## tetragonal CdHg3S4 (I-42m)
hybrid DFT (HSE06) results
calculated widest gap near the Fermi level: 0.800 eV
calculated gap between filled and empty levels: 0.800 eV

## orthorhombic lanthanum fluoride sulfide (Pnma), selenium incorporated on the sulfur sublattice, 25% Se
DFT (r2SCAN) results
calculated widest gap near the Fermi level: 3.220 eV
calculated gap between filled and empty levels: 3.220 eV
measured: undoped LaSF (tetragonal, PbFCl type, P4/nmm): optical gap 3.0 eV (diffuse reflectance)

## monoclinic barium molybdate (C2/c), iridium incorporated on the molybdenum sublattice, 1 in 4
DFT (LDA) results
calculated widest gap near the Fermi level: 1.712 eV
calculated gap between filled and empty levels: 0.293 eV
measured: undoped BaMoO4 (scheelite, I41/a): optical gap 4.47 eV (powder, ball-milled 30 min at 850 rpm, crystallite size 27 nm, UV-Vis absorption)

## n = 2 Ruddlesden–Popper Sr3Ti2O7, phosphorus incorporated on the oxygen sublattice (site 1 of 3), 1 in 28
HISS results
calculated widest gap near the Fermi level: 2.037 eV
calculated gap between filled and empty levels: 2.037 eV
net spin moment of the cell: 1 μB
largest spin moment on one atom: 0.477 μB
measured: undoped Sr3Ti2O7 (I4/mmm): band gap 3.14 eV (powder, UV-visible diffuse reflectance)

## triclinic PbCd2Hg2Se5 (P1), neutral selenium vacancy defect (next to 1 Cd, 1 Hg and 2 Pb), 30-atom cell
HSE12s results
calculated widest gap near the Fermi level: 0.914 eV
calculated gap between filled and empty levels: 0.914 eV

## monoclinic Ge2N2O (Cm), titanium incorporated on the germanium sublattice, 1 in 12
hybrid DFT (HSE06) results
calculated widest gap near the Fermi level: 4.594 eV
calculated gap between filled and empty levels: 4.594 eV

## ZnAl4GeN6 (Cm), C substituting for N (site 4 of 4), 1 in 18
r2SCANh results
calculated widest gap near the Fermi level: 2.257 eV
calculated gap between filled and empty levels: 1.880 eV
net spin moment of the cell: 1 μB
largest spin moment on one atom: 0.432 μB

## trigonal CdHg2Zn5S8 (P3m1), selenium incorporated on the sulfur sublattice (site 5 of 8), 1 in 24
RS-DDH+SOC results
calculated widest gap near the Fermi level: 1.547 eV
calculated gap between filled and empty levels: 1.547 eV